Simulation summary

With LDA+SOC, we obtain for the NaCl-type sodium bromide(001) surface (6.0 Å film) an electron affinity of 2.67 eV. In experiments on NaBr (Fm-3m), the electron affinity is 0.4 eV (experimental parameter quoted from the review by Poole et al.).
With DFT-PBE, we obtain for a neutral Sr vacancy in Sr2NiMoO6 in I4/m (40-atom cell, from the pure elements) (remark: doubtful: it includes the strain energy of another functional's geometry) a formation energy of 6.73 eV.
Calculations on the IrNiSi2(110) surface in Pmm2, no. 25 (8.9 Å film) with DFT-PBEsol yield a work function of 5.02 eV.
Calculations on the (111) surface of indium (In) in Im-3m, no. 229 (5.5 Å film) with DFT-PBE yield a mean distance to the nearest neighbour of 3.194 Å, a distance between the film's outermost nuclei of 3.236 Å and a shortest distance between two atoms of 3.115 Å.
With DFT-PBEsol, we obtain for the CuAuTe(010) surface in Cmcm, no. 63 (8.9 Å film) a mean distance to the nearest neighbour of 2.554 Å, a distance between the film's outermost nuclei of 8.069 Å and a shortest distance between two atoms of 2.478 Å.
Calculations on the (11-20) surface of molybdenum mononitride (MoN) in P6_3/mmc, no. 194 (5.6 Å film) with DFT (LDA) yield a density of states within about 0.2 eV of the Fermi level of 0.571 states/eV per atom.
Calculations on neutral antisite Mo on the Nb sublattice (site 2 of 2) in Nb2Mo4IrPt in Pm, no. 6 (32-atom cell, from the pure elements) with SevenNet-l3i5 (machine-learned potential) yield a formation energy of 0.65 eV.
With DFT-PBE, we obtain for Cu substituting for Ni in ScNi2 in Fd-3m (25% Cu) a density of states within about 0.4 eV of the Fermi level of 0.694 states/eV per atom.
Calculations on CsKPO3F in Pnma, no. 62 with DFT-PBEsol yield a formation energy of -2.47 eV per atom.
With DFT (r2SCAN), we obtain for a neutral W vacancy in Nb2WCN2 in Amm2, no. 38 (30-atom cell, from the pure elements) (remark: doubtful: it includes the strain energy of another functional's geometry) a formation energy of 1.72 eV.
Calculations on K2WBr2Cl4 in I4/mmm, no. 139 with DFT-PBE yield a formation energy of -1.25 eV per atom.
Calculations on the IrPt(100) surface in C2/m, no. 12 (9.0 Å film) with DFT-PBE yield a calculated band gap of 0.00 eV.
With MACE-MPA-0 (machine-learned potential), we obtain for a neutral O vacancy in BNbO4 in I4_1/amd, no. 141 (36-atom cell, from the pure elements) a formation energy of 4.76 eV.
With r²SCAN+rVV10, we obtain for ordered Hf0.75Zr0.25O2 in P-4m2, no. 115 a calculated widest gap near the Fermi level of 4.935 eV and a calculated gap between filled and empty levels of 4.935 eV.
With PBEsol+D3(BJ), we obtain for HgZnF4 in Cmmm a volume of 13.9 Å³ per atom.
Calculations on a 2D sheet of 1T-hafnium disulfide in P-3m1, no. 164 (3 layers) with DFT-PBE yield an electron affinity of 5.15 eV.
Calculations on a sheet of δ-GaSe in P63mc (2 layers) with HSE06@PBE yield a calculated smallest direct gap of 2.250 eV. In experiments on GaSe (P63mc), the band gap is 3.5 eV (film, 1 layer, 77 K, scanning tunnelling spectroscopy).
With DFT (r2SCAN), we obtain for wurtzite GaAs in P63mc a volume of 22.7 Å³ per atom. Measurements on GaAs (F-43m) find a volume of 22.59 Å³/atom (diffraction).
With revPBE+D3(BJ), we obtain for a 2D sheet of BiSbSe2Te (remark: doubtful) an electron affinity of 4.30 eV.
With DFT-PBE, we obtain for TiAl4 in Immm, no. 71 a lattice constant a of 3.001 Å, a lattice constant b of 3.906 Å and a lattice constant c of 14.05 Å.
Calculations on AlInB4N3P3 in Cm with DFT (LDA) yield a calculated band gap of 0.00 eV.
Calculations on NbVO5 in Pmn2_1, no. 31 with PET-MAD-S 1.6+D3(BJ) (machine-learned potential) yield a lowest optical phonon at the zone centre (negative if imaginary) of 34.56 cm⁻¹.
With DFT-PBE, we obtain for a substitutional Zn impurity at the Li site in lithium fluoride (LiF) in I4/mmm, no. 139 (under +0.5% of biaxial strain in the (001) plane, 1 in 16) a substitution energy of 5.34 eV.
Calculations on the (11-20) surface of Ga2PAs in P3m1 (7.8 Å film) with HSE06@PBE yield an electron affinity of 3.53 eV.
With DFT-PBEsol, we obtain for a neutral Te vacancy in defect chalcopyrite CdGa2Te4 in I-4 (35-atom cell) a mean outward shift of the defect site's first shell of neighbours of -0.217 Å and a largest shift of a host atom of 0.812 Å.
With DFT-PBE, we obtain for the wurtzite copper(I) chloride(11-20) surface in P6_3mc, no. 186 (3.8 Å film) an ionization energy of 4.86 eV.
With DFT-PBEsol, we obtain for CoCuSn2 in P-3m1, no. 164 a lattice constant a of 3.980 Å, a lattice constant c of 5.037 Å, a density of 8.650 g/cm³, a mean distance to the nearest neighbour of 2.545 Å and a shortest distance between two atoms of 2.519 Å.
With DFT-PBEsol, we obtain for ordered W0.8Mo0.2 in Fmmm, no. 69 a lattice constant a of 3.149 Å, a lattice constant b of 4.451 Å, a lattice constant c of 22.30 Å, a density of 17.67 g/cm³, a mean distance to the nearest neighbour of 2.724 Å and a shortest distance between two atoms of 2.723 Å.
With DFT (r2SCAN), we obtain for the CaFe2P2(100) surface in I4/mmm, no. 139 (7.6 Å film) (remark: doubtful: it includes the strain energy of another functional's geometry) a surface energy of 1.72 J/m².
With DFT-PBE, we obtain for the VNbO4(100) surface in Imm2, no. 44 (4.0 Å film) a largest spin moment on one atom of 1.583 μB.
With r²SCAN+rVV10, we obtain for β-lithium gallate (remark: doubtful: it includes the strain energy of another functional's geometry) a formation energy of -2.27 eV per atom.
Calculations on a sheet of Pt4Se3S3Te2 with HSEsol (remark: doubtful) yield an ionization energy of 5.13 eV.